Formula; Space group; System; Functional; Computed band gap [eV]; experimental value
rhombohedral BaCdSeTe; R3m; -; HSE06; 1.92; -
tetragonal BaHfPb2O6; P4mm; -; SOGGA11-X; 3.48; -
rhombohedral Te; R-3; at 2 GPa; HSE06; 0.84; Te (hexagonal, P3121) at ambient pressure: band gap 0.33 eV
triclinic C52H62Si2; P-1; at 3 GPa; HSE06+D3(BJ); 0.77; -
tetragonal LuRu2GeSi; I4mm; on the lattice of LaRu2GeSi; PBEsol+SOC; 0.00; -
rhombohedral Mo2Co3; R-3m; on the lattice of Fe2Co3; r2SCAN; 0.00; -
orthorhombic Ca3InNSb2; Immm; -; HSE06; 0.00; -
rhombohedral Ni2SSe2; R-3m; at 3 GPa; r2SCAN; 0.00; -
rhombohedral Rb3TaSeTe3; R3m; -; M06-SX; 2.40; -
orthorhombic LaNiO3; Imma; -; r2SCAN-L; 0.00; LaNiO3 (R-3c): band gap 0 eV (a metal, no gap)
trigonal InGeP; P3m1; +1.5% biaxial strain in the (0001) plane, other dimensions held; HSE06; 0.54; -
rhombohedral VMoF6; R-3; -; r2SCAN; 0.54; -
tetragonal Nb8Re; I4/mmm; -; AM05; 0.00; -
Co2RhNi2Al5; P4mm; -; r2SCAN; 0.00; -
orthorhombic PdPbS; Pca21; -; HSE03; 0.00; -
trigonal Ga5Al3Se5S3; P3m1; at 3 GPa; TASK; 1.33; -